Simulation summary

MACE-MPA-0 (machine-learned potential) run on Cd6SSeTe4 (P-3m1) (remark: without LO-TO splitting) finished: highest zone-center phonon = 163 cm⁻¹
r2SCAN run on K2NiF4-type Sr2MoO4, ε = +2% along [001], all other strain components zero finished: calculated band gap = 0.00 eV; vs measured: unstrained Sr2MoO4 (I4/mmm): band gap 0 eV (a metal, no gap)
PET-MAD-S 1.6 (machine-learned potential) run on calcium indium bromide (CaInBr6) (Fm-3m) finished: volume = 42.5 Å³ per atom
PBEsol+D3(BJ) run on RbCd4Bi3 (P4/mmm) finished: calculated band gap = 0.00 eV
r2SCAN+D3(BJ) run on intermetallic BaMgAgGa (R3m), P = 6 GPa finished: calculated band gap = 0.00 eV
r2SCAN run on CoCu3Sn4 (P-3m1) finished: lattice constant a = 4.033 Å, lattice constant c = 10.25 Å, density = 8.334 g/cm³, mean distance to the nearest neighbour = 2.585 Å
r2SCAN run on rock-salt SrO (Fm-3m) finished: volume = 17.3 Å³ per atom; vs measured: volume 17.18 Å³/atom (diffraction)
r2SCAN run on ordered NaAl0.25Ga0.75O2 (P1) finished: formation energy = -2.28 eV per atom